First-principles data

Fe3 Mn1 (Pmm2, No. 25); MEAM (force field) (remark: without LO-TO splitting); top zone-centre optical mode 253 cm⁻¹
eta-AuSn4 (Ccce, No. 68), (010) biaxial strain, ε = +0.8%; PET-OMAD-S (machine-learned potential); volume per atom 25 A^3/atom; vs observed: unstrained AuSn4 (Aea2): volume 24.84 Å³/atom (diffraction)